Calculations on ZrPCl (P3m1, trigonal) (-1.2% biaxial strain in the (0001) plane) with PBE+D3(BJ) yield a cell volume per atom of 22.3 A^3/atom. Calculations on NbAs (P6₃/mmc, hexagonal) with r2SCAN yield a cell volume per atom of 17.6 A^3/atom. As measured, NbAs (I41md) has a volume of 17.39 Å³/atom (diffraction).